Within hybrid DFT (HSE06), Pb4 Sn1 Te5 (space group R3̄m, No. 166) (biaxial ε∥ = -3%, (0001) plane) is found to have a calculated band gap of 0.37 eV. When Pb0.8Sn0.2Te (alloy, Fm-3m) is measured, the band gap is 0.21 eV (300 K, p-type, electrolyte contact, near-surface region, capacitance-voltage extrapolation).
Within HSE12s, Ag1 Al5 (space group P3̄m1, No. 164) is found to have a calculated band gap of 0.00 eV.
Within hybrid DFT (HSE06), Ca4 Fe1 Mn1 N4 (space group Cm, No. 8) (remark: not the ground state; doubtful) is found to have a calculated band gap of 0.72 eV.
Within HISS+SOC, Cd2 Hg1 Mg1 Se4 (space group P3m1, No. 156) (using the MgCd₂HgS₄ cell parameters) is found to have a calculated band gap of 1.71 eV.
Within HISS+SOC, CaC2-type BaO₂ is found to have a calculated band gap of 4.56 eV.
NbMo2RuN4 (space group P3m1) was studied in DFT (r2SCAN), where its calculated band gap equals 0.00 eV.
Mo1 V2 W1 (space group Fm3̄m, No. 225) (using the Ta₂WMo cell parameters) was studied in hybrid DFT (HSE06), where its calculated band gap equals 0.00 eV.
In4 Sn1 (space group C2/m, No. 12) (biaxial ε∥ = -0.75%, (001) plane) was studied in hybrid DFT (HSE06), where its calculated band gap equals 0.00 eV.
Within DD-r2SCANH, ScNbO4 (space group F-43m) (on the lattice of AlNbO4) is found to have a calculated band gap of 8.88 eV. Experiment gives unstrained ScNbO4 (monoclinic wolframite-type, P2/c) a band gap of 4.8 eV (powder, UV-vis diffuse reflectance).
L12 CrPt₃ (space group Pm3̄m, No. 221) (biaxial ε∥ = +2.25%, (110) plane) was studied in v2-sregTM, where its calculated band gap equals 0.00 eV.
Cd5 Se3 Te2 (space group R3m, No. 160) (ε_[0001] = +1.5%, uniaxial) was studied in r2SCAN+D3(BJ), where its calculated band gap equals 0.55 eV. In experiments on CdSe0.6Te0.4 (hexagonal, P63mc), the band gap is 1.55 eV (film, optical absorption).
Within N12, Mg4SeTe3 (space group R3m) (on the lattice of Mg4STe3) is found to have a calculated band gap of 2.02 eV.
F6 Ga1 V1 (space group R3̄, No. 148) (biaxial ε∥ = +2.25%, (0001) plane) was studied in HSE12s, where its calculated band gap equals 4.95 eV.
Within DFT (PBEsol), Au1 N1 Ti3 (space group Pm3̄m, No. 221) (biaxial ε∥ = +3%, (001) plane) is found to have a calculated band gap of 0.00 eV.
Within TASK, MgPb3S2Se2 (space group R3m) is found to have a calculated band gap of 1.31 eV.
Ag1 Cu1 O10 Se4 (space group P1̄, No. 2) was studied in HSE06+D3(BJ), where its calculated band gap equals 1.77 eV.
Within DFT (PBEsol), FrPtCl5F (space group Cm) is found to have a calculated band gap of 0.00 eV.
Within HISS, MgHfZn (space group P4/nmm) is found to have a calculated band gap of 0.00 eV.
Within HSEsol, N1 Sc1 Zr1 (space group P6̄m2, No. 187) (biaxial ε∥ = +0.75%, (112̄0) plane) is found to have a calculated band gap of 0.00 eV.
Within hybrid DFT (HSE06), Rh1 Ta4 Zr1 (space group P4/mmm, No. 123) is found to have a calculated band gap of 0.00 eV.
Within DFT (PBEsol), Sn2Si3 (space group C2/m) is found to have a calculated band gap of 0.15 eV.
Pt3Mg (space group Cmmm) was studied in DFT (PBEsol), where its calculated band gap equals 0.00 eV.
Within TPSS, Cu1 Hf1 Rh2 (space group P4/mmm, No. 123) is found to have a calculated band gap of 0.00 eV.
H6 Na1 Os1 Sc1 (space group F4̄3m, No. 216) was studied in DD-RSH-CAM, where its calculated band gap equals 4.73 eV.
Within PBEsol+D3(BJ), Cl6 Cs1 In1 Pb1 (space group P312, No. 149) (-2.4% [112̄0] uniaxial strain, lateral dimensions fixed) is found to have a calculated band gap of 3.35 eV.
Within hybrid DFT (HSE06), Ag3 Bi6 Ni2 Pt1 (space group R3̄, No. 148) (biaxial ε∥ = +0.5%, (0001) plane) is found to have a calculated band gap of 0.00 eV.
Within HSE12s, Ge7 Si9 (space group P3m1, No. 156) is found to have a calculated band gap of 0.82 eV.
Within DFT-LDA, LaScCu2Ga2 (space group P-3m1) (at 3 GPa) is found to have a calculated band gap of 0.00 eV.
Within r2SCAN+SOC, Br6 Ca1 In1 Na1 Sr1 (space group R3, No. 146) is found to have a calculated band gap of 3.70 eV.
Mg2 Se1 Te1 (space group I4̄2d, No. 122) ((001) plane strained biaxially by +2.4%, remaining dimensions unchanged) was studied in hybrid DFT (HSE06), where its calculated band gap equals 2.96 eV.
Within DFT (r2SCAN), LiRuF6 (space group P312) (+3% biaxial strain in the (11-20) plane, other dimensions held) is found to have a calculated band gap of 1.90 eV.
Au2 In1 (space group I4/mmm, No. 139) was studied in AM05, where its calculated band gap equals 0.00 eV.